(110) ordered Zr$_{0.5}$Ti$_{0.5}$O$_{2}$ surface (space group C2/m), 11.0 Å film by r2SCAN+D3(BJ) → ionization potential 7.33 eV
(110) NbMo surface (space group I4$_{1}$/amd), 9.0 Å film by optB88-vdW (remark: doubtful: the average over energy may be far from the value at the Fermi level itself, and can even change the other way) → density of states within about 0.2 eV of the Fermi level 0.887 states/eV per atom
PdPtSbI (space group P3m1), (11-20) surface, 8.5 Å film by GGA-PBEsol → work function 4.68 eV
(100) Co$_{4}$Pd$_{3}$ surface (space group C2/m), 15.6 Å film by MEAM (force field) → surface energy 2.20 J/m²
vanadium(II) fluoride (space group P4$_{2}$/mnm), F-site O (O$_\text{F}$), under +0.5% of biaxial strain in the (001) plane, 1 in 16 by GGA-PBEsol → lattice constant a 4.756 Å, lattice constant c 3.192 Å, mean distance from the doped site to its 3 nearest neighbours 1.921 Å, change in volume per atom -1.179 %
AlIn5Ga2N6As2 (space group Imm2) by r2SCAN+rVV10 (remark: doubtful: it includes the strain energy of another functional's geometry) → energy of mixing from In3GaN3As and Al3GaN3As in the Amm2 structure 42.17 meV/atom
(11$\bar{2}$0) wurtzite cadmium sulphide surface, 4.2 Å film by PBE0@PBE → ionization potential 7.22 eV [measured: CdS (P63mc): ionisation energy = 7.26 eV (photoemission)]
BaTiO3 (space group Amm2), Cl substituting for O (next to 2 Ti), 8.33% Cl by GGA-PBE → net spin moment of the cell 1 μB, largest spin moment on one atom 0.285 μB
PbSnS$_{2}$ (space group P$\bar{1}$), neutral S vacancy defect (Vac$_\text{S}$) (next to 4 Pb and 2 Sn), 32-atom cell by GGA-PBEsol → mean outward shift of the defect site's first shell of neighbours -0.086 Å, largest shift of a host atom 0.133 Å
ZrMo$_{2}$ (space group I4$_{1}$/amd), under -0.8% of biaxial strain in the (001) plane by GGA-PBEsol → lattice constant a 5.282 Å, lattice constant c 7.610 Å
cesium manganese trichloride (space group R3m), neutral Mn vacancy defect (Vac$_\text{Mn}$) (site 3 of 3), 30-atom cell, from the pure elements by GGA-PBEsol → formation energy 2.39 eV
iron(III) tantalate (space group C2/m) by GGA-PBEsol → calculated band gap 0.26 eV